First-principles data

Crystal; Space group; System; Method; Remark; Result; experiment
rhombohedral KLiNb2O6; R3m, No. 160; -1.6% isotropic strain within the (0001) plane; r2SCAN; -; atomic volume 15.1 Å3/atom; -
orthorhombic PtNiGeSi; Pmn2_1, No. 31; +2.25% isotropic strain within the (100) plane; r2SCAN; -; computed bandgap energy 0.00 eV; -
rhombohedral InGaO3; R-3, No. 148; +2.4% isotropic strain within the (0001) plane; PBE; -; hole effective mass m_h* harmonically averaged over directions 2.290 m₀; -
tetragonal Ba2HfRuO6; P4/mmm, No. 123; +1.6% isotropic strain within the (001) plane; PBEsol; not the ground state; atomic volume 13.9 Å3/atom; -
rhombohedral Cs2LiOs2O6; R-3, No. 148; -; PBE; -; E_form -1.21 eV per atom; -
monoclinic ordered SnS0.5Se1.5; C2, No. 5; -; LAK; -; hole effective mass m_h* harmonically averaged over directions 0.528 m₀; -
trigonal Sn5Si7; P3m1, No. 156; -; PBEsol; -; E_form 0.15 eV per atom; -
cubic LaVO3; Pm-3m, No. 221; -; LDA; "not the ground state; doubtful"; magnetic moment 0.00 μB per atom; -
CuAlSSe; R3m; -; r2SCAN; -; hole effective mass m_h* harmonically averaged over directions 0.442 m₀; -
orthorhombic Sc6GaN7; Immm, No. 71; -0.5% isotropic strain within the (100) plane; PBEsol; -; "maximum distance from N to its first-shell neighbors 2.232 Å; strain along the (100) plane normal 0.238 %"; -
rhombohedral K4ZnAsP; R3m, No. 160; -; PBEsol; -; computed E_g^dir 0.932 eV; -
monoclinic ordered Zr0.25Ti0.75Si; Pm, No. 6; -; RPBE; -; computed bandgap energy 0.00 eV; -
orthorhombic HfTa2NbN4; Cmmm, No. 65; under 1.5 GPa; PBE; -; DOS within ~0.2 eV of E_F 0.383 states/eV per atom; -
orthorhombic LaBi2; Cmce, No. 64; -; PBEsol; without LO-TO splitting; maximum zone-center phonon frequency (no LO-TO splitting) 131 cm⁻¹; -
Cr2AlB2 MAB phase; -; -; PBEsol; -; maximum distance from Cr to its first-shell neighbors 2.166 Å; -
trigonal Ge3SSe2; P-3m1, No. 164; -; LDA; -; compression modulus 71 GPa; -
triclinic CuMnO2; P-1, No. 2; under 2.5 GPa; PBEsol; -; "lattice parameter a 2.830 Å; lattice parameter b 3.033 Å; unit cell dimension c 5.866 Å; ρ 5.725 g/cm^3; average nearest-neighbour interatomic distance 1.839 Å; minimum first-shell coordination distance d_min of O 1.819 Å"; "CuMnO2 (crednerite, C2/m) at ambient pressure: density 5.3 g/cm³; CuMnO2 (triclinic distorted delafossite, C-1 setting, P-1): a = 5.575, b = 2.88, c = 5.893 Å (2 K, neutron powder diffraction, on the paper's own axes)"
rhombohedral Hf3Si3N8; R-3m, No. 166; -; PBE; -; DOS within ~0.4 eV of E_F 0.051 states/eV per atom; -
tetragonal ordered W0.75Mo0.25O3; I4mm, No. 107; +1.2% isotropic strain within the (001) plane; PBEsol; -; strain along the (001) plane normal -0.947 %; -
orthorhombic ordered Ga0.5Al0.5N; Pmc2_1, No. 26; -1% uniaxial deformation along [010]; PBE; -; atomic volume 11.1 Å3/atom; -
Sn2GeSiO8; Pm; +0.5% biaxial strain in the (001) plane; PBE; -; "hole effective mass m_h* harmonically averaged over directions 1.598 m₀; strain energy E_s 0.402 meV per atom; mean in-plane stress (negative in compression) 1.455 GPa"; -
anti-NiAs-type NbN; -; -2% isotropic strain within the (10-10) plane; PBEsol; -; lowest zone-center optical phonon frequency (negative if imaginary) 178.8 cm⁻¹; -
cubic ordered Sc0.25Al0.75N; Pm-3m, No. 221; +2% uniaxial deformation along [110]; PBEsol; -; "ρ 4.059 g/cm^3; average nearest-neighbour interatomic distance 2.079 Å; minimum first-shell coordination distance d_min of Al 2.079 Å; maximum distance from Al to its first-shell neighbors 2.115 Å; mean lateral strain ε_lat -0.324 %"; -
cubic HfCoSi; F-43m, No. 216; -; WC; -; atomic volume 15.8 Å3/atom; -
rhombohedral AlCl3; R-3c, No. 167; -; LDA; -; "C33 121.7 GPa; C44 46.92 GPa"; -
rhombohedral TiTa2NbCo8; R3m, No. 160; +0.8% uniaxial deformation along [0001]; PBEsol; -; magnetic moment 0.13 μB per atom; -
thortveitite-type Mg2As2O7; C2/m; -2% uniaxial strain along [100]; PBE; -; atomic volume 12.2 Å3/atom; unstrained Mg2As2O7 (C2/m): volume 11.77 Å³/atom (diffraction)
trigonal GaAlNAs; P3m1, No. 156; -1.6% isotropic strain within the (0001) plane; PET-MAD-S 1.6 (machine-learned potential); -; "strain energy E_s 4.827 meV per atom; mean in-plane stress (negative in compression) -2.994 GPa"; -
K2NiF4-type Sr2TiO4; -; -; PBE; without LO-TO splitting; maximum zone-center phonon frequency (no LO-TO splitting) 537 cm⁻¹; highest zone-centre phonon 578 cm⁻¹ (powder, Raman)
hexagonal VN; P-6m2, No. 187; cell parameters taken from TaN; PW91; -; density of states at the Fermi level 0.147 states/eV per atom; -
cubic ordered Cd0.75Zn0.25S; P-43m, No. 215; +1% isotropic strain within the (001) plane; Stillinger-Weber (force field); -; atomic volume 23.8 Å3/atom; -
tetragonal VTaO4; I-4m2, No. 119; magnetic moments reversed on every other (101) plane; r2SCAN; -; largest single-site spin moment (m_max) 1.762 μ_B; -